Computed values

According to r2SCAN, monoclinic Ga₂AlLi₃O₆ (Cm) has a formation energy of -2.23 eV atom⁻¹. According to PBEsol, the monoclinic Ni₄Pd₃Co₂(001) surface (C2/m) (16.5 Å thick film) has a work function of 4.99 eV. According to r2SCAN0, Hf2Sn2S5Se3 (Pm) has a theoretical max. energy gap near EF of 2.230 eV and a theoretical energy gap between occupied and unoccupied states of 2.230 eV. At the r2SCAN level, a manganese-for-niobium substitution (Mn_Nb) in Heusler AlRu₂Nb (1/8 substitution) shows a lattice constant a of 6.130 Å, a ⟨d⟩ from the doped site to its 8 NNs of 2.624 Å and a change in average atomic volume of -1.161 %. At the OFR2 level, a gallium-for-aluminum substitution (Ga_Al) (site 4 of 4) in tetragonal Al₉Ag₂Ti (P4/mmm) (11.1% Ga doping) shows a DOS within ~0.4 eV of EF of 0.411 states/eV per atom. At the HISS level, the tetragonal Au₂Nb₃(110) surface (I4/mmm) (9.5 Å thick film) (remark: doubtful: it includes the strain energy of another functional's geometry) shows a surface energy γ of 1.97 J m-2. At the PET-OMat-S (machine-learned potential) level, tetragonal AlCo₄Si₃Ge₄ (I4̄2m) shows a Hill-averaged shear modulus GH of 46.81 GPa, a Young's modulus (Voigt–Reuss–Hill average) of 125.4 GPa, a highest Γ-point phonon frequency of the simulation cell of 330.1 cm^-1, a ΔH_mix relative to CoSiGe (P4/nmm) and CoAlGe (P4/nmm) of -8.718 meV per atom, a νH of 0.340 and a longitudinal sound speed in the polycrystalline material of 5.576 km/s. According to GAM, triclinic CrRbCl₃ (P1̄) (remark: not the ground state) has a largest on-site spin moment of 3.779 μ_B. At the r2SCAN+SOC level, Ru substituting for Pd in PdAl2 (Fm-3m) (1 in 16) shows a DOS within ~0.4 eV of EF of 0.360 states/eV per atom. According to HSE06, the monoclinic GaInS₂(010) surface (P2₁/m) (5.5 Å thick film) has a theoretical Eg^dir of 2.345 eV. At the MACE-MPA-0 (machine-learned potential) level, Ga6P5Sb (Cm) shows a formation energy of -0.24 eV atom⁻¹. At the HSE06 level, the cubic ZnCoRuTa(110) surface (F4̄3m) (16.9 Å thick film) shows a work function of 4.50 eV. According to MACE-MPA-0 (machine-learned potential), the orthorhombic GaPd₂Sr₂(100) surface (Immm) (6.5 Å thick film) has a surface energy γ of 0.67 J m-2. According to PBEsol, a neutral vacant aluminum site (Va_Al) (site 2 of 5) in tetragonal Al₁₂Ga₃Zn (P4/mmm) (pure-element reservoirs, 32-atom supercell) (remark: doubtful) has a formation energy E_f of 0.27 eV. According to HISS, a chromium-for-copper substitution (Cr_Cu) (4-fold site) in alpha-V₂Cu₃O₈ (1/6 substitution) (remark: doubtful) has a theoretical max. energy gap near EF of 3.115 eV. Experimentally, undoped V2Cu3O8 (P-1) has a band gap of 2.18 eV (powder, diffuse reflectance). According to r2SCAN, neutral germanium on the iron site (Ge_Fe) in tetragonal Rh₄FeMg₂Ge (P4/mmm) (pure-element reservoirs, 32-atom supercell) has a formation energy E_f of -1.01 eV. According to PET-OMAD-S (machine-learned potential), cubic InRu₂Ta (Fm3̄m) has an average volume per atom of 15.6 A^3/atom. At the mBEEF level, the hexagonal ScLaO₃(112̄0) surface (P6̄m2) (17.8 Å thick film) shows a conduction band minimum below the vacuum level of 4.07 eV. At the B3LYP level, zinc blende InSb (F4̄3m) (remark: doubtful) shows a theoretical max. energy gap near EF of 0.731 eV. Experiment gives InSb (F-43m) a band gap of 0.17 eV (sphalerite, 300 K, direct). According to r2SCAN, a mercury-for-aluminum substitution (Hg_Al) (15-fold site) in triclinic Al₂Fe₃Si₃ (P1̄) (1/8 substitution) has a substitution energy of 2.62 eV. At the r2SCAN level, a zirconium-for-iron substitution (Zr_Fe) in ε-FeSi (P2₁3) (1/32 substitution) (remark: doubtful: the cells may be in different spin or electronic states, so their differences needn't come from the stated change) shows a lattice constant a of 4.466 Å, a ⟨d⟩ from the doped site to its 13 NNs of 2.647 Å and a change in average atomic volume of 4.359 %. According to HSE03, the orthorhombic Ag₃PTe₄(100) surface (Pmn2₁) (17.3 Å thick film) has a theoretical Eg^dir of 1.150 eV. At the PET-OMAD-S (machine-learned potential) level, Sn substituting for Ga in Sc4RuCu2Ga (R-3m) (1 in 4) shows a substitution energy of -0.03 eV. At the mTASK level, orthorhombic HfTi₃CN₃ (Amm2) shows a DOS within ~0.4 eV of EF of 0.330 states/eV per atom. According to PBEsol, the orthorhombic TlCO₂H(001) surface (Pnna) (8.7 Å thick film) has a surface energy γ of 0.23 J m-2. According to HSE06, rhombohedral SrLi₂Na₂P₂ (R3̄m) has a formation energy of -0.76 eV atom⁻¹. At the mBEEF level, a neutral vacant oxygen site (Va_O) (site 2 of 2) in tetragonal LaSrAs₂O₈ (I4̄) (pure-element reservoirs, 24-atom supercell) (remark: doubtful: it includes the strain energy of another functional's geometry) shows a formation energy E_f of -1.52 eV. According to SevenNet-0 (machine-learned potential), the hexagonal Mo₂TaCN₂(112̄0) surface (P6̄m2) (5.8 Å thick film) has a surface energy γ of 1.91 J m-2. At the PBEsol level, monoclinic Ni₄YLa₃O₁₀ (Pm) shows a polycrystalline shear wave velocity of 3.008 km/s and a θD from elastic constants of 432.8 K. According to r2SCAN, a neutral vacant niobium site (Va_Nb) in tetragonal Mo₃Nb (P4/mmm) (32-atom supercell, Nb-rich conditions) has a formation energy E_f of 4.56 eV. According to r2SCAN, hexagonal Cu₂Ni₇ (P6̄2m) has a frequency of the lowest Γ-point optical mode (negative values denote imaginary frequencies) of 47.76 cm^-1. According to PBEsol, tetragonal Au₂Y (I4/mmm) has a formation energy of -0.88 eV atom⁻¹. In the lab, it shows a formation enthalpy of -253.8 kJ/mol (high-temperature direct synthesis calorimetry).